compound  space group  case  theory  remark  result  measured
hexagonal MgPtGa  P6̄m2  -  WC  doubtful: it includes the strain energy of another functional's geometry  formation energy -0.67 eV/atom  -
tetragonal SrZnBiF  P4/nmm  (001) plane strained biaxially by +0.5%  N12  -  theoretical band gap 0.00 eV  -
tetragonal V₇InN₂  P4/mmm  -  GGA-PBEsol  -  volume 12.4 Å³/atom  -
trigonal Co₆NiGe₂Si₂  P3m1  -  r²SCAN  -  lattice constant a 3.886 Å; lattice constant c 9.745 Å; density 7.998 g/cm³; mean distance to the nearest neighbour 2.332 Å  -
tetragonal Ba₂Pb₄TiO₈  I4/mmm  -  r²SCAN  -  electron effective mass 0.44 m_e  -
tetragonal BaAu₂Al₂  I4/mmm  under 0.5 GPa pressure  LDA  -  density of states within about 0.2 eV of the Fermi level 0.623 states/eV per atom  -
cubic Ca₈Co  Fm3̄m  uniaxial strain ε = +1.5% along [110]  GAM  doubtful  density of states within about 0.2 eV of the Fermi level 0.934 states/eV per atom  -
tetragonal YCuCoGe₂  I4̄m2  -  r²SCAN  -  magnetic moment 0.31 μB/atom  -
WMoCo2  P4/mmm  -  LDA  -  formation energy -0.05 eV/atom  -
rhombohedral In₄AlP₄Sb  R3m  -  MACE-MPA-0 (machine-learned potential)  -  lowest optical phonon at the zone centre (negative if imaginary) 31.21 cm⁻¹  -
monoclinic La₄NiPt₃Sn₂  Cm  (010) plane strained biaxially by +1%  r²SCAN  -  lattice constant a 8.709 Å; lattice constant b 7.634 Å; lattice constant c 7.788 Å; density 9.599 g/cm³; mean distance to the nearest neighbour 2.841 Å; shortest distance from Sn to its first shell of neighbours 2.707 Å  -
hexagonal Pt₂Si₃  P6₃/mmc  under 8 GPa pressure  HSE06  -  density of states within about 0.2 eV of the Fermi level 0.197 states/eV per atom  -
tetragonal Ag₁₂Bi₃Sn  P4/mmm  -  TM  -  formation energy 0.02 eV/atom  -
trigonal BaSrIn₂Sb₂  P3̄m1  -  PET-MAD-S 1.6 (machine-learned potential)  -  bulk modulus 37 GPa  -
tetragonal ordered Sn₀.₅Si₂.₅N₄  I4̄  fixed GeSi₅N₈ cell  HSE06  -  theoretical band gap 5.13 eV  -
B2 lead monoselenide  -  under 6 GPa pressure  LDA  -  density of states within about 0.2 eV of the Fermi level 0.477 states/eV per atom; mean Fermi velocity 6.546 10⁵ m/s  -
monoclinic SrGe₂Br₆  C2/m  -  r²SCAN+rVV10  -  volume 31.7 Å³/atom  -
WMoS₃Se  -  two-dimensional (2D) nanosheet, in-plane uniaxial ε = +2%, ⊥ shortest lattice translation  GW (G0W0 from r²SCAN)  -  theoretical smallest direct gap 2.525 eV  -
trigonal BeCd₅Te₆  P3m1  -  r²SCAN  -  electron effective mass 0.11 m_e  -
cubic ZnNi₃S₄  P4̄3m  -  HSEsol  -  theoretical band gap 0.00 eV  -
orthorhombic C₄H₁₂CdI₂N₄S₄  Fdd2  -  r²SCAN+D3(BJ)  -  theoretical smallest direct gap 2.688 eV  -
tetragonal Ba₂AsVN₄  P4mm  fixed Ba₂SbVN₄ cell  MS2  -  density of states within about 0.2 eV of the Fermi level 0.175 states/eV per atom  -
tetragonal Pd₄NiAuIn₆  I4/mmm  -  HSE06  -  theoretical band gap 0.00 eV  -
carbon dioxide phase III  -  under 4 GPa pressure  rVV10  without LO-TO splitting  highest zone-center phonon 2313 cm-1  CO2 (alpha-CO2 (cubic), Pa-3): highest zone-centre phonon = 2344 cm⁻¹ (film, 65 K, infrared transmission spectroscopy)